DFT results

As measured, BiVO4 (I41/amd) has a highest zone-centre phonon of 858 cm⁻¹ (Raman). We ran r2SCAN on tetragonal zircon BiVO<sub>4</sub> in I4<sub>1</sub>/amd, no. 141 and found that its maximum zone-center phonon frequency without the nonanalytic correction is 877 cm⁻¹, its frequency of the most intense Raman mode in the 120–400 cm⁻¹ range is 362 cm⁻¹, its dS/dΩ of the strongest Raman line within 120–400 cm⁻¹ is 861.4 10⁻⁹ per cm and steradian, its area of the dominant Raman band in the 120–400 cm⁻¹ window normalised to the whole-spectrum area is 27 % and its differential Raman cross-section per unit volume summed over all non-LO lines between 120 and 400 cm⁻¹ is 1186.0 10⁻⁹ per cm and steradian.
When Rb2AgCrCl6 in P-3m1 is calculated with r2SCAN, the maximum zone-center phonon frequency without the nonanalytic correction is 314 cm⁻¹, the fraction of the total IR intensity in the strongest line is 42 %, the integrated intensity of the strongest infrared band is 444 km/mol per formula unit, the volume-normalised total infrared band strength is 3.76 km/mol per Å³ and the frequency of the most intense IR-active mode is 306 cm⁻¹.
When YAl<sub>3</sub>Ge<sub>3</sub> in Cmc2<sub>1</sub>, no. 36 is calculated with r2SCAN, the maximum zone-center phonon frequency without the nonanalytic correction is 373 cm⁻¹, the minimum optical vibrational frequency is 27 cm⁻¹ and the vibrational frequency of yttrium moving in phase with its own copies is 130.4 cm⁻¹.
When BaCu<sub>4</sub>TiO(PO<sub>4</sub>)<sub>4</sub> in P42<sub>1</sub>2, no. 90 is calculated with r2SCAN+U, the maximum zone-center phonon frequency without the nonanalytic correction is 1161 cm⁻¹, the fraction of the total IR intensity in the strongest line is 36 %, the integrated intensity of the strongest infrared band is 7649 km/mol per formula unit, the volume-normalised total infrared band strength is 63.90 km/mol per Å³ and the frequency of the most intense IR-active mode is 1027 cm⁻¹.